{"formula": "α-cristobalite GeO2", "sg": "P41212", "xc": "DFT-HSE06", "theoretical smallest direct gap [eV]": 5.498, "experiment": "GeO2 (rutile, P42/mnm): band gap = 4.68 eV (10 K, optical absorption)"}